DFT results

r²SCAN+D3(BJ) run on hexagonal TiSe2 (P63mc), under biaxial strain of -0.8% in the (0001) plane finished: theoretical band gap = 0.00 eV [experiment: unstrained TiSe2 (1T, normal state (1x1x1), P-3m1): band gap = 0.07 eV (300 K, earlier equilibrium experiments)]
TPSSh run on beta-O, at 0.5 GPa finished: largest spin moment on one atom = 0.811 μB
SevenNet-0 (machine-learned potential) run on Ba2GaSnP (P21/m) finished: bulk modulus = 29 GPa
hybrid DFT (HSE06) run on orthorhombic Sn2InSb3 (Cmcm) finished: theoretical band gap = 0.00 eV